With MACE-MPA-0 (machine-learned potential), we obtain for MnNi2Li in Fm-3m, no. 225 (lattice parameters set to MnPd2Li values) an incompressibility of 37 GPa.
With SevenNet-l3i5 (machine-learned potential), we obtain for Pb2SnMgTe4 in C2/m, no. 12 an incompressibility of 38 GPa.
With MACE-MPA-0 (machine-learned potential), we obtain for Sc3ZnN in Cmcm, no. 63 an incompressibility of 85 GPa.
As measured, KNbO3 (Amm2) has a bulk modulus of 142 GPa (high-pressure X-ray diffraction). With AFQMC, we obtain for cubic potassium niobate an incompressibility of 201 GPa.
With PBEsol, we obtain for Rb2Sn3Te5 in C2/m, no. 12 an incompressibility of 17 GPa.
Calculations on Co4CdIn3 in P4/mmm, no. 123 with r²SCAN yield an incompressibility of 149 GPa.
Calculations on Ga4B3N7 in R3m, no. 160 with PET-OMat-S (machine-learned potential) yield an incompressibility of 216 GPa.
Calculations on La6In3PSe2 in C2/m with MACE-MPA-0 (machine-learned potential) yield an incompressibility of 50 GPa.
Calculations on Ni4BSi in P4/mmm, no. 123 with r²SCAN yield an incompressibility of 212 GPa.
With PET-MAD-S 1.6 (machine-learned potential), we obtain for ScInTe2 in P-3m1, no. 164 an incompressibility of 29 GPa.
Calculations on wurtzite-derived Mg2PN3 with r²SCAN yield an incompressibility of 166 GPa.
With WC, we obtain for ZnAlPSe in R3m, no. 160 an incompressibility of 73 GPa.